zincblende BeSe, +1.2% biaxial strain in the (111) plane | PBEsol on HSE06 bands + spin-orbit coupling | electron mobility at 300 K (mean over directions): 412.5 cm²/(V s) | electron mobility at 300 K (in the strained plane, on average): 414.3 cm²/(V s) | electron mobility at 300 K (normal to the strained plane): 408.9 cm²/(V s) | hole mobility at 300 K (mean over directions): 265.5 cm²/(V s) | hole mobility at 300 K (in the strained plane, on average): 163.8 cm²/(V s) | hole mobility at 300 K (normal to the strained plane): 468.9 cm²/(V s)
Rb4H2O2BrCl (Pm) | vdW-DF-C09 | volume: 24 Å³/atom
Cu2Mg2Ca (I4/mmm) | MS2 | calculated band gap: 0.0 eV
L21 SnCo2Hf | HSE06 (remark: without LO-TO splitting) | top optical phonon: 203 cm-1
WC-type MoP | HISS | volume: 14 Å³/atom; vs experiment: volume = 14.35 Å³/atom (diffraction)
Mg2Al2O5 (Ima2) | r2SCAN+D3(BJ) | volume: 10 Å³/atom
In2NaI3 (Immm), -4.5% biaxial strain in the (010) plane, other dimensions held | r²SCAN | static permittivity: 18
B1 CdS, +1% biaxial strain in the (110) plane, other dimensions held | GGA-PBEsol | lowest optical phonon at the zone centre (negative if imaginary): 122.7 cm⁻¹
MoHfGe (Pnma), +4.5% biaxial strain in the (100) plane, other dimensions held | r²SCAN | density of states within about 0.4 eV of the Fermi level: 0.466 states/eV per atom | energy relative to the unstrained cell: 81.75 meV/atom | mean in-plane stress, positive in tension: 15.33 GPa
Pd3V2Nb (P4/mmm) | GGA-PBEsol | bulk modulus: 218 GPa
SnMn2S6 (P-3m1) | r2SCAN+rVV10 | density: 3.894 g/cm³ | mean distance to the nearest neighbour: 2.423 Å | lattice constant a: 3.486 Å | lattice constant c: 17.05 Å | mean distance from the Sn site to its 6 nearest neighbours: 2.526 Å
SnZnP2 (P-4m2), -2% biaxial strain in the (001) plane | GGA-PBEsol | volume: 22 Å³/atom
ordered HgSe0.375Te0.625 (P3m1) | PET-OMAD-S (machine-learned potential) | shear modulus (Hill average): 11.71 GPa | Young's modulus (Hill average): 32.22 GPa | elastic constant C11: 58.86 GPa | elastic constant C12: 38.68 GPa | elastic constant C13: 30.21 GPa | elastic constant C33: 71.89 GPa
LiICl2 (P6_3/mmc) | GGA-PBEsol | hole mass (harmonic mean over directions): 0.882 m_e
SnLaCd (P6_3/mmc) | HSE06 | energy of formation: -0.7 eV/atom
TiCu5 (Cmmm) | r²SCAN | density: 8.194 g/cm³ | mean distance to the nearest neighbour: 2.538 Å | lattice constant a: 3.772 Å | lattice constant b: 10.85 Å | lattice constant c: 3.620 Å | mean distance from the Cu site to its 12 nearest neighbours: 2.593 Å
VNO5 (P4/nmm) | PBEsol+U+D3(BJ)-ATM | mean electron mass: 1.82 m_e
MoSi2-type PdZr2 (I4/mmm) | r²SCAN | resistivity times mean free path, ρλ (in the basal plane): 12.37 10⁻¹⁶ Ω m² | resistivity times mean free path, ρλ (along c): 13.99 10⁻¹⁶ Ω m²
BaO3 (Aea2) | vdW-DF3-opt2 | calculated smallest direct gap: 2.292 eV
Pt2FeNb (P4/mmm), on the lattice of NbZnPt2 | HSE06 | density of states within about 0.2 eV of the Fermi level: 0.528 states/eV per atom | spin polarisation near the Fermi level: 12.37 % | largest spin moment on one atom: 3.312 μB
BiSbSe2Te (P2_1/m), at 3 GPa | rVV10 (remark: without LO-TO splitting) | top optical phonon: 178 cm-1; vs experiment: BiSbSe2Te (alloy, R-3m) at ambient pressure: highest zone-centre phonon = 186.6 cm⁻¹ (5 K, Raman)
AgPt4MgSb (P4/mmm) | MS-B86bl | volume: 17 Å³/atom
Ag2MgTe2 (P-3m1) | LDA | elastic Debye temperature: 214.1 K
SrSn2Se3 (P-3m1), on the lattice of CaSn2Se3 | GGA-PBEsol | calculated smallest direct gap: 0.163 eV